Calculated properties

Ag2HgGeS3Se in Cm by r²SCAN => formation energy per atom -0.29 eV atom⁻¹
monoclinic K2RbS6Sc3 in Cm, No. 8 by r²SCAN (remark: doubtful) => conduction-band effective mass 0.85 m_0
monoclinic Al3GaN3P in Cm, No. 8, +1.5% (010) biaxial strain by r²SCAN => density of states within about 0.2 eV of the Fermi energy 0.044 states/eV per atom, total energy per atom referenced to zero strain 5.421 meV/atom, average in-plane stress (tensile positive) 4.330 GPa
tetragonal CsO2Sc in P4/nmm, No. 129 by GGA-PBEsol => V/N 18.8 Å^3/atom
TaV2MoP4 in Pmm2 by HSE => V/N 13.9 Å^3/atom
monoclinic ordered BeCdSe1.5Te0.5 in Pm, No. 6 by r²SCAN => lowest ω_opt(Γ) (< 0 if imaginary) 22.76 cm^-1
tetragonal NaO in P4_2/mnm, No. 136 by PET-MAD-S 1.6+D3(BJ) (machine-learned potential) (remark: doubtful: it relaxed to a cell whose proportions differ from the given one's by over 8%) => V/N 13.9 Å^3/atom [experimental value: NaO (P-62m): volume 12.40 Å³/atom (diffraction)]
tetragonal AsSc2 in P4/nmm, No. 129 by mBEEF => density of states within about 0.2 eV of the Fermi energy 0.748 states/eV per atom
monoclinic Al2Ga2O3Te3 in Cm, No. 8 by rVV10 => lowest ω_opt(Γ) (< 0 if imaginary) -66.92 cm^-1
SrBi2Se6 in P-31m by GGA-PBEsol => density of states within about 0.2 eV of the Fermi energy 0.514 states/eV per atom
trigonal Cd6SeTe5 in P3m1, No. 156 by HSE => calculated smallest direct gap 1.271 eV
rhombohedral ordered Cd0.25Zn0.75Se0.75Te0.25 in R3m, No. 160 by HISS (remark: without LO-TO splitting) => highest Γ-point phonon frequency 202 cm^-1
tetragonal CuGaZn2 in P4/mmm, No. 123 by GGA-PBEsol => V/N 14.0 Å^3/atom
hexagonal GeMgO2 in P6_3mc, No. 186 by r2SCAN+rVV10 => conduction-band effective mass 0.55 m_0
Ca2CoPt3 in R-3m by SCAN+rVV10 (remark: not the ground state) => formation energy per atom -0.95 eV atom⁻¹
hexagonal Ag3Au2In in P-6m2, No. 187 by GGA-PBEsol (remark: without LO-TO splitting) => highest Γ-point phonon frequency 174 cm^-1
tetragonal AgGaMg2Se4 in I-42m, No. 121, applied [100]–[001] shear of +3.38% by GGA-PBEsol => lowest ω_opt(Γ) (< 0 if imaginary) 42.23 cm^-1
orthorhombic AlAuBa2 in Amm2, No. 38 by DFT-LDA => V/N 32.4 Å^3/atom
Ru3ZnSi2 in P4/mmm by optB88-vdW (remark: doubtful: it includes the strain energy of another functional's geometry) => formation energy per atom -0.34 eV atom⁻¹
orthorhombic B4VW2 in Immm, No. 71 by HSE => V/N 9.2 Å^3/atom
Mg3Ca in I4/mmm, on the lattice of Mg3Y by r²SCAN => average nearest-neighbor distance 3.166 Å, mean distance d_avg of the 14 nearest atoms from the Ca site 3.405 Å
trigonal ordered ScIn0.5Ga0.5O3 in P-3m1, No. 164 by vdW-DF-C09 => conduction-band effective mass 0.28 m_0
bcc Ta, ε_[001] = -1%, uniaxial by LAK => density of states within about 0.2 eV of the Fermi energy 1.266 states/eV per atom, average band velocity magnitude at EF 5.825 10⁵ m/s, direction-averaged Drude plasma frequency 8.079 eV, ħω_p,ab 8.011 eV, unscreened plasma frequency along c 8.213 eV, orientationally averaged ρλ figure of merit 4.836 10⁻¹⁶ Ω m² [experimental value: unstrained Ta (Im-3m): plasma energy 6.2 eV, plasma energy 7.2 eV (295 K, Drude fit)]
half-Heusler PtSbSc in F-43m, No. 216, -1% (110) biaxial strain by GGA-PBEsol => lowest ω_opt(Γ) (< 0 if imaginary) 158.6 cm^-1, orientation-averaged phonon thermal conductivity at 300 K 14.15 W m⁻¹ K⁻¹, isotopically pure lattice thermal conductivity κ_pure at 300 K, averaged over x, y and z 14.25 W m⁻¹ K⁻¹
rhombohedral CuNi in R-3m, No. 166 by TM => V/N 10.8 Å^3/atom
tetragonal AuInO4Ra2 in P4/mmm, No. 123, under biaxial strain of +1.5% in the (110) plane, other dimensions fixed by HSE => calculated smallest direct gap 2.655 eV, total energy per atom referenced to zero strain 5.467 meV/atom, average in-plane stress (tensile positive) 2.971 GPa
rhombohedral HgPb6STe6 in R3m, No. 160 by r²SCAN => V/N 32.6 Å^3/atom
cubic CaGaLaMg in F-43m, No. 216 by HSE (remark: doubtful: it includes the strain energy of another functional's geometry) => formation energy per atom -0.36 eV atom⁻¹
triclinic AsMn2PSe8 in P-1, No. 2 by r2SCAN+rVV10 => formation energy per atom -0.36 eV atom⁻¹
rhombohedral ISSc in R-3m, No. 166 by rev-vdW-DF2 => conduction-band effective mass 2.04 m_0
chalcopyrite As2CdSi in I-42d, No. 122, +2% (100) biaxial strain by mBEEF => total energy per atom referenced to zero strain 5.514 meV/atom, average in-plane stress (tensile positive) 1.968 GPa
tetragonal Cu2Ga3Ta in P4/mmm, No. 123 by M06-SX => calculated electronic band gap 0.00 eV